With GGA-PBEsol, we obtain for Sn₃PbSe₈ in Cmmm, #65 a volume of 28 Å³ per atom. With GGA-PBEsol, we obtain for AlMg in Fd3̄m, #227 a volume of 19 Å³ per atom. With LAK, we obtain for TaHfN₂ in P6̄m2, #187 a volume of 12 Å³ per atom. With GGA-PBEsol, we obtain for ordered Ga₁.₅Al₀.₅NP in Cmm2, #35 a volume of 15 Å³ per atom. With Stillinger-Weber (force field), we obtain for ordered Cd₀.₅Hg₀.₂₅Zn₀.₂₅S in P3m1, #156 (P3m1 atomic arrangement with 20% mixed pairs) a volume of 23 Å³ per atom. Calculations on MoNb in Pm3̄m, #221 with GGA-PBEsol yield a volume of 16 Å³ per atom. With GGA-PBE, we obtain for In5Bi3 in I4/mcm a volume of 30 Å³ per atom. Calculations on GaNi₂As in Pmc2₁, #26 with GGA-PBEsol yield a volume of 13 Å³ per atom. Calculations on ordered MnS₀.₅Se₀.₅ in P6̄m2, #187 (uniaxial strain ∥ [11̄00]: +2%) with SevenNet-l3i5 (machine-learned potential) (remark: doubtful: it relaxed to a cell whose proportions differ from the given one's by over 8%) yield a volume of 18 Å³ per atom. Calculations on ordered Ga₀.₅Al₀.₅As₀.₅Sb₀.₅ in R3m, #160 with GGA-PBE yield a volume of 27 Å³ per atom. With PET-MAD-S 1.6 (machine-learned potential), we obtain for AlGa₅As₆ in R3, #146 ((0001) plane strained biaxially by +3.6%) a volume of 24 Å³ per atom. With PET-OMat-S (machine-learned potential), we obtain for ordered CdS₀.₂₅Se₀.₂₅Te₀.₅ in Pm, #6 a volume of 32 Å³ per atom. Calculations on HgCd₂S₃ in I4̄m2, #119 ((001) plane strained biaxially by -2%) with GGA-PBEsol yield a volume of 25 Å³ per atom. With PET-OMat-S+D3(BJ) (machine-learned potential), we obtain for CaPb₂I₆ in P3m1, #156 ((0001) plane strained biaxially by +0.75%) a volume of 41 Å³ per atom. Calculations on PdCo₁₀Fe₃ in P3m1, #156 with GGA-PBEsol yield a volume of 11 Å³ per atom. With vdW-DF-C09, we obtain for rock-salt AgBr in Fm-3m (started as rocksalt) a volume of 23 Å³ per atom. Measurements on AgBr (Fm-3m) find a volume of 24.04 Å³/atom (diffraction). With LDA, we obtain for Sn2SeTe in P4mm a volume of 26 Å³ per atom. With GGA-PBEsol, we obtain for ordered MgS₀.₅Se₀.₅ in P4̄m2, #115 (uniaxial strain ∥ [001]: -1.6%) a volume of 24 Å³ per atom. With GGA-PBEsol, we obtain for ZnNaHI₂ in Pmmm, #47 a volume of 24 Å³ per atom. Calculations on Ni₉Fe₂Mn in P3̄m1, #164 (uniaxial strain ∥ [11̄00]: +1.5%) with SevenNet-0 (machine-learned potential) yield a volume of 11 Å³ per atom. Calculations on gadolinium nickel borocarbide in I4/mmm, #139 with PET-OMat-S (machine-learned potential) yield a volume of 11 Å³ per atom. With r²SCAN, we obtain for B1 barium oxide a volume of 21 Å³ per atom. Calculations on ordered Hf₀.₅Ti₀.₅SiO₄ in I4̄m2, #119 with GGA-PBE yield a volume of 10 Å³ per atom. Calculations on zinc silicate-II ((001) plane strained biaxially by -2%) with GGA-PBE yield a volume of 12 Å³ per atom. As measured, unstrained Zn2SiO4 (R-3) has a volume of 12.46 Å³/atom (diffraction). Calculations on K3CuCr2O8 in P-3m1 with GGA-PBE yield a volume of 15 Å³ per atom. Calculations on ordered Al₀.₅In₀.₅N in R3̄m, #166 with PET-OMat-S (machine-learned potential) yield a volume of 11 Å³ per atom. Calculations on Rh2NiCu2Al5 in C2/m (+1.6% uniaxial strain along [010]) with SevenNet-0 (machine-learned potential) yield a volume of 14 Å³ per atom. With PET-OMat-S (machine-learned potential), we obtain for Ni₃Mn in P4/mmm, #123 (uniaxial strain ∥ [001]: +0.8%) a volume of 11 Å³ per atom. Measurements on unstrained Ni3Mn (Pm-3m) find a volume of 11.60 Å³/atom (diffraction). Calculations on Al₃YLa₂O₉ in Cmmm, #65 with PET-OMat-S (machine-learned potential) yield a volume of 11 Å³ per atom. Calculations on GaIn₂Sb₃ in Imm2, #44 with LDA yield a volume of 32 Å³ per atom. With PET-OMAD-S (machine-learned potential), we obtain for ordered Ga₀.₅Al₀.₅P in R3m, #160 (uniaxial strain ∥ [11̄00]: +1.5%) a volume of 20 Å³ per atom. With GGA-PBEsol, we obtain for ordered In₀.₅Ga₀.₅As₀.₅Sb₀.₅ in R3m, #160 a volume of 29 Å³ per atom.